Calculated properties

According to LDA, FeCo2Si in Fm-3m, No. 225 has a net magnetic moment of 1.28 μB per atom. In experiments on it, the saturation moment per atom is 1.5 μB (L2_1, ordered bulk samples).
At the HSE06@PBE level, KTaO3 in Pm-3m shows a calculated band gap of 3.86 eV. In the lab, KTaO3 (Pm-3m) shows a band gap of 3.5 eV (perovskite).
According to PET-OMat-S (machine-learned potential), NiCoGeSi in Pm, No. 6 has a shear modulus (Hill average) of 68.42 GPa, a Young's modulus (Hill average) of 179.8 GPa, a highest zone-centre vibration of the computed cell of 392.4 cm⁻¹, a Poisson's ratio (Hill average) of 0.314, a longitudinal speed of sound in a polycrystal of 5.941 km/s and a transverse speed of sound in a polycrystal of 3.096 km/s.
According to r2SCAN, fcc Cu has a density of states within about 0.4 eV of the Fermi level of 0.290 states/eV per atom.
According to LDA, a 2D form of FeBr2 has a density of states within about 0.2 eV of the Fermi level of 1.003 states/eV per atom, a spin polarisation near the Fermi level of -100 % and a largest spin moment on one atom of 3.340 μB.
According to PBE, a sheet of HfSeTe has a work function of 4.84 eV.
At the PBE+D3(BJ) level, a sheet of SnSeTe (two layers, parallel, Te over Te) shows a lattice constant a of 3.958 Å, a mean distance to the nearest neighbour of 2.827 Å, a height between the outermost atoms of 9.585 Å and a spacing of the two layers' centres of 6.180 Å.
According to r2SCAN, VHfO4 in P-42_1m, No. 113 (2 + 2 superlattice) has a density of 7.341 g/cm³, a mean distance to the nearest neighbour of 1.947 Å, a lattice constant a of 4.665 Å, a lattice constant c of 6.098 Å, a mean distance from V to its 6 nearest neighbours of 1.941 Å and a mean distance from Hf to its 6 nearest neighbours of 2.066 Å.
According to r²SCAN+rVV10, a 2D form of MoS2 (two layers, turned 180°, S over Mo) has an electron affinity of 4.30 eV.
At the r2SCAN level, TaWMo4 in Cmme (2 + 2 superlattice) shows a volume of 16.0 Å³ per atom.
According to PBEsol, ordered ZrSnS2Se0.5Te1.5 in Cm, No. 8 (1 + 1 superlattice) has a formation energy of -0.76 eV per atom.
At the PET-MAD-S 1.6 (machine-learned potential) level, Nb3Au in Pm-3n shows a volume of 17.8 Å³ per atom. Measurements on it find a volume of 17.56 Å³/atom (diffraction).
At the AM05 level, SnCsClI2 in Pmmm, No. 47 shows a mean electron effective mass of 0.80 electron masses.
According to PBEsol, CoIr in P-6m2 (3 + 3 superlattice) has a calculated band gap of 0.00 eV.
According to LDA, VMoS2Te2 in P3m1, No. 156 has a net magnetic moment of 0.10 μB per atom.
According to PBE, TiS in Cmcm, No. 63 (remark: doubtful: the average over energy may be far from the value at the Fermi level itself, and can even change the other way) has a density of states within about 0.4 eV of the Fermi level of 0.566 states/eV per atom.
At the PET-OMat-S (machine-learned potential) level, InYAg2Te4 in I-4, No. 82 (1 + 1 superlattice) shows a volume of 36.4 Å³ per atom.
At the r²SCAN+D3(BJ) level, ordered BeI0.25Br1.5Cl0.25 in Pm, No. 6 (2 + 2 superlattice) shows a mean distance from Cl to its 2 nearest neighbours of 2.031 Å and a mean distance from I to its 2 nearest neighbours of 2.410 Å.
At the PBE level, ordered GaAlSe1.5S1.5 in P1, No. 1 (1 + 1 superlattice) shows a mean distance from S to its 2 nearest neighbours of 2.298 Å.
At the PBEsol level, AuPd in P-6m2, No. 187 shows a density of states within about 0.4 eV of the Fermi level of 0.679 states/eV per atom.
At the AM05 level, TiSiO4 in Cmmm, No. 65 shows a volume of 9.1 Å³ per atom.
At the r2SCAN level, ordered TaWGe0.5Si3.5 in Pm, No. 6 (2 + 2 superlattice) shows a density of states within about 0.4 eV of the Fermi level of 0.220 states/eV per atom.
At the HSE06@PBE level, a sheet of PbBr2 shows a calculated smallest direct gap of 4.030 eV.
According to r2SCAN, NiPdTe2Se2 in P2, No. 3 (2 + 2 superlattice) (remark: doubtful: it includes the strain energy of another functional's geometry) has a formation energy of -0.28 eV per atom.
At the PBE+D3(BJ) level, a 2D form of CoO2 (two layers, turned 180°, O over O) shows a net magnetic moment of 0.33 μB per atom.
At the PET-OMAD-S (machine-learned potential) level, ordered NaSbS1.5Se0.5 in Imm2, No. 44 shows a volume of 22.4 Å³ per atom.
According to PBE, WTaC2 in P3m1, No. 156 (remark: doubtful: it includes the strain energy of another functional's geometry) has a formation energy of 0.26 eV per atom.
At the r2SCAN level, a 2D form of ZrAsBr (two layers, parallel, As over Br) (remark: doubtful) shows an ionization potential of 4.80 eV.
According to MACE-MPA-0 (machine-learned potential), Ni2PtRuSi2Ge2 in Pm, No. 6 (1 + 1 superlattice) has a volume of 14.2 Å³ per atom.
At the PBEsol level, NiCoGe4 in R-3m, No. 166 shows a density of 7.641 g/cm³, a mean distance to the nearest neighbour of 2.416 Å, a lattice constant a of 3.974 Å, a lattice constant c of 19.46 Å and a mean distance from Ge to its 4 nearest neighbours of 2.433 Å.
According to LDA, NiRuSi2 in Pmn2_1, No. 31 (remark: doubtful: it includes the strain energy of another functional's geometry) has a formation energy of -0.63 eV per atom.
According to PBEsol, wurtzite GaSb in P63mc has a volume of 28.5 Å³ per atom.